With PET-OMat-S (machine-learned potential), we obtain for GaAlNAs (space group P3m1) a V/N of 17.1 Å³ per atom.
Calculations on CoNiSi2Ge2 (space group R-3m) (4 + 4 superlattice) with r2SCAN meta-GGA yield a V/N of 13.7 Å³ per atom.
Calculations on IrPtNi2GeSi3 (space group Pm) (1 + 1 superlattice) with PET-OMat-S (machine-learned potential) yield a V/N of 13.9 Å³ per atom.
With PET-OMat-S (machine-learned potential), we obtain for Au2Ni2Pd2InGe (space group P3m1) (superlattice period 2 + 2) a V/N of 16.1 Å³ per atom.
Calculations on AuPbO2 (space group P6_3/mmc) with SevenNet-0 (machine-learned potential) yield a V/N of 19.0 Å³ per atom.
Calculations on ZnHgHf2O6 (space group R32) (superlattice period 1 + 1) with MACE-MPA-0 (machine-learned potential) yield a V/N of 12.7 Å³ per atom.
Calculations on FeCo2Ni (space group P3m1) with MEAM (force field) yield a V/N of 11.2 Å³ per atom.
With GGA-PBE, we obtain for ordered Ba0.5Sr0.5Cl2 (space group P4/mmm) (superlattice period 1 + 1) a V/N of 31.3 Å³ per atom.
Experimentally, Li2SrTa2O7 (I4/mmm) has a volume of 11.83 Å³/atom (diffraction). Calculations on Li2SrTa2O7 (space group I4/mmm) with AM05 yield a V/N of 11.9 Å³ per atom.
Calculations on TiAlW4 (space group Cmmm) (1 + 1 superlattice) with GGA-PBE yield a V/N of 16.1 Å³ per atom.
Calculations on LuZr (space group P-6m2) (superlattice period 3 + 3) with GGA-PBE yield a V/N of 26.0 Å³ per atom.
Experiment gives PbHfO3 (Pbam) a volume of 14.12 Å³/atom (diffraction). Calculations on lead hafnium oxide (space group P4mm) with SevenNet-l3i5+D3(BJ) (machine-learned potential) yield a V/N of 14.3 Å³ per atom.
With PET-OMAD-S (machine-learned potential), we obtain for Ti2MoWCN (space group Pmm2) (superlattice period 2 + 2) a V/N of 12.2 Å³ per atom.
With MACE-MPA-0 (machine-learned potential), we obtain for NiRuGeSi (space group P1) (superlattice period 2 + 2) a V/N of 12.9 Å³ per atom.
Measurements on HfN (Fm-3m) find a volume of 11.53 Å³/atom (diffraction). With DFT-LDA, we obtain for B1 hafnium(III) nitride a V/N of 11.1 Å³ per atom.
With PET-OMAD-S (machine-learned potential), we obtain for ScAg2Mg (space group Fm-3m) a V/N of 18.4 Å³ per atom.